Within r2SCAN+rVV10, orthorhombic Sn3O2F2 (space group Pnma, orthorhombic) is found to have a Sn 5s electron count per atom (filled states) of 1.6, a DOS-weighted average of E − E_VBM over occupied Sn 5s states of -4.46 eV, a Sn 5p electron count per atom (filled states) of 1.2, a DOS-weighted average of E − E_VBM over occupied Sn 5p states of -3.29 eV, an O 2p electron count per atom (filled states) of 5.0 and a DOS-weighted average of E − E_VBM over occupied O 2p states of -4.25 eV.
PtAuGa (space group Imm2) was studied in DFT (r2SCAN), where its platinum 5d density of states at the Fermi energy per eV per platinum atom equals 0.29, its gold 5d density of states at the Fermi energy per eV per gold atom equals 0.097, its gallium 4s density of states at the Fermi energy per eV per gallium atom equals 0.094 and its gallium 4p density of states at the Fermi energy per eV per gallium atom equals 0.37.
Within r2SCAN+rVV10, La2Te4SeS (space group Amm2) (remark: metallic, and in good metals electrons carry most of the heat) is found to have a ratio of bulk modulus to shear modulus of 1.79, a longitudinal acoustic velocity of 3.61 km s⁻¹, a shear wave velocity of 2.04 km s⁻¹, an average sound velocity of 2.27 km s⁻¹, a Debye temperature T_D of 220 K and a lower limit of lattice thermal conductivity of 0.45 W m-1 K-1.
Within r2SCAN+rVV10, monoclinic NbVTe4 (space group P2/m, monoclinic) is found to have a bulk modulus B of 31 GPa.
Within r2SCAN+rVV10, RbTmS2 (space group R-3m) (remark: 4f levels left out) is found to have a dE_g/dP of -46.5 meV/GPa, a computed bandgap volume deformation potential α_V of 2.39 eV and a bulk modulus B of 51.4 GPa.
Within r2SCAN+rVV10, hexagonal ZrSe2 (space group P63/mmc, hexagonal) is found to have a computed E_g (direct) of 0.95 eV. Experimentally, ZrSe2 (P-3m1) has a smallest direct gap of 1.61 eV.
Within DFT (r2SCAN), Mn9Au31 (space group P4/m) is found to have a formation energy of -0.21 eV/atom.
Within DFT (r2SCAN), tetragonal La2MgAl (space group P4/mmm, tetragonal) is found to have an unscreened free-carrier plasma energy ħω_p of 2.78 eV, a minimum Drude plasma frequency over polarization directions of 2.50 eV, a lowest-energy plasmon of 11.39 eV, a −ε′/ε″ (633 nm) of 0.11, an absorptance averaged over the solar spectrum in the opaque limit of 39 % and a VLT (10 nm film) of 22 %.
orthorhombic Cu2CdSnSe2S2 (space group Fmm2, orthorhombic) was studied in DFT (r2SCAN), where its elastic constant C11 equals 113 GPa, its elastic constant C12 equals 34.6 GPa, its elastic constant C13 equals 54.4 GPa, its elastic constant C22 equals 103 GPa, its elastic constant C23 equals 56.2 GPa and its elastic constant C33 equals 84.1 GPa.
Within DFT (r2SCAN), cubic ZrPtPb (space group F-43m, cubic) is found to have a dE_g/dP of 7.7 meV/GPa, a computed bandgap volume deformation potential α_V of -1.03 eV and a bulk modulus B of 134 GPa.
C8H5ClN2O6 (space group P-1) was studied in r2SCAN+rVV10, where its mean atomic volume equals 10.8 Å³ per atom. In experiments on it, the volume is 11.34 Å³/atom (93 K, diffraction).
Within DFT (r2SCAN), SrNiCuAl5 (space group Imm2) is found to have an average atomic basin volume of strontium from Bader analysis of 18.6 Å³, an average atomic basin volume of nickel from Bader analysis of 29.7 Å³, an average atomic basin volume of copper from Bader analysis of 27.9 Å³ and an average atomic basin volume of aluminum from Bader analysis of 12.9 Å³.